| Crystal | Symmetry | System | Theory | Volume [Å³/atom] | observed |
|---|---|---|---|---|---|
| Cu3AgPt2 | P4/mmm | - | MACE-MPA-0 (machine-learned potential) | 14.2 | - |
| Pd4NbTi | Cmmm | - | PBEsol | 15.3 | - |
| Mg3N2 | P63/mmc | - | PBEsol | 12.6 | - |
| RhSn2 | I4/mcm | +3% biaxial strain in the (110) plane | PBEsol | 20.1 | unstrained RhSn2 (I4/mcm): volume = 19.37 Å³/atom (diffraction) |
| HgCu2GeS2Te2 | C2 | - | MACE-MPA-0 (machine-learned potential) | 25.0 | - |
| AgTl2TaO4 | Cm | - | r2SCAN | 18.9 | - |
| ordered Zr0.5Ti0.5Se2 | P2/m | - | vdW-DF3-opt2 | 23.2 | volume = 23.13 Å³/atom (diffraction) |
| PdIrBaO6 | P312 | under biaxial strain of -1.6% in the (0001) plane | r2SCAN | 14.9 | - |